Simulation summary

When A-lanthana is calculated with PBEsol, the average volume per atom is 16 Å³/atom. In experiments on La2O3 (Ia-3), the volume is 18.62 Å³/atom (diffraction).
We ran MACE-MPA-0 (machine-learned potential) on WMoSi4 (C2/m) and found that its average volume per atom is 14 Å³/atom.
When Li4Cl3F (Pm-3m) is calculated with LDA, the average volume per atom is 14 Å³/atom.
When CaCuP (P63/mmc) is calculated with PET-MAD-S 1.6 (machine-learned potential), the average volume per atom is 18 Å³/atom.